Simulation summary

We ran mBEEF on the (010) facet of CdHK2Sb (space group P2_1/m, No. 11) (film thickness 4.8 Å) (remark: doubtful: it includes the strain energy of another functional's geometry) and found that its surface formation energy is 0.3 J/m2.
We ran DD-RSH-CAM on AgCl7Rb2 (space group C2/m, No. 12) and found that its calculated HOMO-LUMO gap is 2.880 eV.
When neutral V_Al in AlCo2Mo (space group P4/mmm, No. 123) (supercell size: 32 atoms) is calculated with r2SCAN meta-GGA, the electronic DOS in a window of about ±0.4 eV centered on the Fermi energy is 0.577 states/eV per atom.
We ran r2SCAN meta-GGA on the (100) facet of SrSeO3 (strontium selenite) (space group P2_1/m, No. 11) (film thickness 16.9 Å) and found that its calculated bandgap energy is 4.3 eV.
When neutral V_Pt (site 5 of 5) in MoNbPt14 (space group P4/mmm, No. 123) (vs. pure elements, 32 atoms/cell) is calculated with HSE06 hybrid DFT (remark: doubtful: it includes the strain energy of another functional's geometry), the formation energy E_f is 1.6 eV.
When the (110) facet of Ag8ScZn2 (space group C2/m, No. 12) (film thickness 7.9 Å) is calculated with GGA-PBEsol, the surface formation energy is 1.4 J/m2.
We ran rVV10 on an atomically thin sheet of Hf3Se4Te2 (space group C2/m, No. 12) (number of layers: 1) and found that its ionization energy is 5.0 eV.
When a slab model of the (0001) surface of Cu3Si (tricopper silicide) (thickness ~8 Å, Ag replacing the outermost Cu atoms) is calculated with HSE06 hybrid DFT, the work function φ is 4.6 eV.
We ran BEEF-vdW on As_N (site 1 of 4) in N8Sc5Y3 (space group C2/m, No. 12) (sublattice concentration 1/16) (remark: doubtful: it includes the strain energy of another functional's geometry) and found that its substitution energy E_sub is 3.7 eV.
We ran r2SCAN meta-GGA on a neutral Sn vacancy in MgLaSn (space group I4/mmm) (30-atom cell) and found that its electronic DOS in a window of about ±0.4 eV centered on the Fermi energy is 0.528 states/eV per atom.
When neutral V_O (site 1 of 3) in Cr3KO8 (space group P-1, No. 2) (supercell size: 36 atoms) is calculated with HISS, the calculated max. energy gap near EF is 2.905 eV, the calculated HOMO-LUMO gap is 2.905 eV, the net μ_spin per cell is 11 μB and the largest local spin magnetic moment μ_spin is 2.518 μB.
When the (110) facet of half-Heusler lithium magnesium nitride (film thickness 5.3 Å) is calculated with HSE06 hybrid DFT, the calculated direct band gap is 2.027 eV. As measured, bulk LiMgN (alloy, Fm-3m) has a band gap of 3.2 eV (photoacoustic spectroscopy).
We ran GGA-PBEsol on Ba2InTe4 (space group P2_1/m, No. 11) (remark: doubtful: the k-points may have missed a band edge, or a crossing of bands) and found that its electronic DOS in a window of about ±0.4 eV centered on the Fermi energy is 0.026 states/eV per atom.
When the (010) facet of Mo2Ta3W3 (space group Immm, No. 71) (film thickness 11.3 Å) is calculated with PET-OMat-S (machine-learned potential), the surface formation energy is 2.9 J/m2.
When CSi4Sn3 (space group P-4m2, No. 115) is calculated with GFN1-xTB (tight binding), the V/N is 22 Å^3/atom.
We ran HSE06 hybrid DFT on the (11-20) surface of Ti3VC2P2 (space group P3m1) (4.7 Å film) and found that its calculated bandgap energy is 0.0 eV.
When ordered CuIn0.5Ga1.5Te4 (space group F222, No. 22) is calculated with GGA-PBEsol, the V/N is 29 Å^3/atom.
When the (010) facet of CuNbO3 (space group P-1, No. 2) (film thickness 18.0 Å) is calculated with r2SCAN meta-GGA, the surface formation energy is 0.7 J/m2.
When neutral As_P (site 3 of 5) in AsIn6P5 (space group Pm, No. 6) (supercell size: 24 atoms) is calculated with HSE06 hybrid DFT, the calculated max. energy gap near EF is 1.152 eV and the calculated HOMO-LUMO gap is 1.152 eV.
We ran HSE06 hybrid DFT on Zn_Al in Al2Ca3P4 (space group C2/c, No. 15) (sublattice concentration 1/8) and found that its substitution energy E_sub is 1.8 eV.
We ran r2SCAN meta-GGA on neutral Cu_Ag in Ag2CuSe4Sn (space group I-42m, No. 121) (supercell size: 32 atoms) and found that its average displacement of first-nearest-neighbor atoms away from the defect site is -0.188 Å and its maximum host-atom displacement Δr_max is 0.190 Å.
We ran GGA-PBEsol on Ni5Sn (space group Cmmm, No. 65) and found that its V/N is 12 Å^3/atom.
When the (100) facet of CuGa2Sc2 (space group P4/mbm, No. 127) (film thickness 12.9 Å) is calculated with r2SCAN meta-GGA, the average nearest-neighbor distance ⟨dNN⟩ is 2.614 Å, the slab thickness d between the centres of the outermost atoms is 11.93 Å and the separation of the closest pair of atoms is 2.460 Å.
When the (10-10) facet of wurtzite boron phosphide (space group P6_3mc, No. 186) (film thickness 13.8 Å) is calculated with r2SCAN meta-GGA, the ionization energy is 5.1 eV.